Computed values

Compound  Space group  Case  Theory  Result  experiment
MoTiCN  #6  on the lattice of CrTiCN  DFT-PBEsol  calculated VBM–CBM gap 0.00 eV  -
Ga3P2As  #115  +0.75% uniaxial strain along [100]  PBE0@PBE  calculated smallest direct gap 2.715 eV  -
ZrMo3Se3Te5  Pm  +2.25% biaxial strain in the (001) plane, other dimensions held  PBE+D3(BJ)  mean distance to the closest neighbouring atom 2.658 Å; distance from molybdenum to the closest atom in its first coordination shell 2.523 Å; longest Mo bond length in the first coordination shell 3.014 Å  -
gallium antimonide  -  -  DFT-HSE06  calculated smallest direct gap 0.287 eV  band gap = 0.81 eV (zincblende, 4 K)
Ta2Mo3Co3  Amm2  at 6 GPa  DFT-PBE  cell volume per atom 14.1 Å3/atom  -
Sc3InN4  R-3m  -  DFT-PBE  conduction-band effective mass 0.44 m₀  -
B6N5P  #146  -  DFT-PBEsol  c13 67.38 GPa; c33 811.7 GPa; c44 250.4 GPa; Poisson's ratio (Voigt–Reuss–Hill average) 0.144; empirical Vickers hardness estimate 44.66 GPa; longitudinal sound speed in the polycrystalline material 14.52 km s⁻¹  -
TiSSe  P63mc  -  PW91  calculated VBM–CBM gap 0.00 eV  -